TiBa2Si2O8 in P4bm, tetragonal was studied in r²SCAN+U, where its max. k_t² equals 8.4 %, its maximum longitudinal piezoelectric strain coefficient equals 19.1 pC/N, its maximum longitudinal piezoelectric constant e33 equals 1.08 C/m², its maximum e31,f equals 1.14 C/m², its g33,max equals 140.0 mV m/N and its maximum piezoelectric energy-harvesting FOM (e31,f)²/(ε_0ε_r) equals 10.1 GPa.

La2SbO in P4/nmm was studied in the Boltzmann equation for a metal (r²SCAN, scaled by Ziman's formula, with PBEsol's spin-orbit correction), where its phonon contribution to the resistivity at 77 K from Ziman's formula with the r2SCAN functional and any spin-orbit coupling (SOC) correction equals 8.29 μΩ·cm.

CsSbTeO6 in Imma, orthorhombic was studied in r2SCAN, where its net magnetic moment μ equals 0.00 μ_B/atom.

CdHo4S7 in Cm, monoclinic was studied in TASK (remark: 4f levels left out), where its computed Eg^dir − Eg (TASK) equals 0.38 eV.

Within r²SCAN+U, orthorhombic cobalt orthovanadate is found to have a net magnetic moment μ of 0.69 μ_B/atom.

Within PBEsol, Zr2YN3 in I4/mmm, tetragonal is found to have a density of 6.93 g/cm3, a decomposition energy (negative if stable) of 42 meV per atom and an electronic DOS g(EF) of 0.26 per eV per atom.

BaCu2Se2 in Pnma was studied in TASK, where its computed Eg^dir − Eg (TASK) equals 0.00 eV.

Hf3LiN4 in I4/mmm, tetragonal was studied in r2SCAN, where its volume per atom equals 11.1 Å^3/atom.

Within r2SCAN, the (130) surface of Y3AgN in Imma is found to have a surface energy σ of 1.30 J m-2.

AlSc4N3 in P63/mmc, hexagonal was studied in r2SCAN, where its volume per atom equals 13.8 Å^3/atom.

Within Boltzmann equation in r²SCAN+rVV10, chalcopyrite AgGaSe2 in I-42d is found to have an off-diagonal fraction κOD/κL at 300 K (BTE, r2SCAN) of 19.73 %, a κL anisotropy (max/min) at 300 K from the r²SCAN phonon BTE of 1.15, a 300 K lattice thermal conductivity (LTC) in the lowest-κ direction from r2SCAN Boltzmann transport calculations of 0.62 W/m-K, an average relative linewidth ⟨Γ/ω⟩ at 300 K from the r2SCAN phonon Boltzmann equation of 5.53 %, an average lattice thermal conductivity at 300 K from the Boltzmann transport equation with r2SCAN of 0.68 W/m-K and an average κ_lat (r2SCAN+vdW, 300 K, grain size 20 nm) of 0.531 W/m-K. In the lab, it shows a thermal conductivity of 1.2 W/(m K) (295 K).

Within PBEsol, ZrGe2 (zirconium digermanide) in Cmcm, orthorhombic is found to have an electrical resistivity due to phonon scattering at 300 K along the least resistive direction of 20.49 μΩ·cm, a resistivity anisotropy ρ_max/ρ_min of 3.42, a Ziman resistivity ρe-ph at T = 77 K of 3.62 μΩ·cm, a temperature coefficient of resistivity (TCR) due to electron-phonon scattering at 300 K of 0.372 % per K, a Drude scattering time τ at 300 K of 15.3 fs and a PBEsol plasma energy of 3.40 eV.